First-principles data

[WC] rhombohedral LaAlO₃: computed VBM–CBM gap = 3.96 eV; vs measured: band gap 5.5 eV (rhombohedral perovskite, single crystal, 300 K, VUV optical absorption)
[PBE+D3] InGaS2, sheet, two layers, turned 180°, S over Ga: bilayer binding energy = 0.259 J/m^2
[PET-OMat-S (machine-learned potential)] TlScSeS (#11), SL with (m, n) = (2, 2): VRH shear modulus G = 25.26 GPa, Young's modulus E in the Hill approximation = 63.94 GPa, Poisson's ratio (Voigt–Reuss–Hill average) = 0.266, polycrystalline longitudinal sound velocity = 3.644 km s⁻¹, transverse acoustic velocity v_T in polycrystalline form = 2.059 km s⁻¹, Θ_D (elastic) = 232.8 K
[r²SCAN] TaMo2 (Fmmm): atomic volume = 16.3 Å^3/atom
[PBEsol] MnPb₂Se₂Te (#156): net magnetic moment μ = 0.83 μB/atom
[PBE] HfZrTi2Si2Ge2 (Pm), 2 + 2 superlattice: electronic DOS in a window of about ±0.4 eV centered on the Fermi energy = 0.385 states/eV per atom
[revPBE] hexagonal MnNiGe (P63/mmc) (remark: doubtful: it includes the strain energy of another functional's geometry): formation energy per atom = -0.21 eV atom⁻¹
[HSEsol] ordered In₀.₅Ga₀.₅Se, free-standing 2D crystal (remark: doubtful): EA = 4.06 eV
[rSCAN] CuRh (R-3m), 2 + 2 superlattice: electronic DOS in a window of about ±0.4 eV centered on the Fermi energy = 0.925 states/eV per atom
[HSE06@PBE] Al2AsP (P-4m2): computed VBM–CBM gap = 2.16 eV
[rev-vdW-DF2] CaPbSn2F4I4 (P4mm), 2 + 2 superlattice: harmonic mean of the directional hole effective masses = 1.995 m₀
[PET-OMat-S (machine-learned potential)] ordered Hg₀.₅Mg₀.₅S (#186): elastic stiffness constant C44 = 15.98 GPa, maximum zone-centre phonon frequency ω_max of the modelled cell = 361.8 cm-1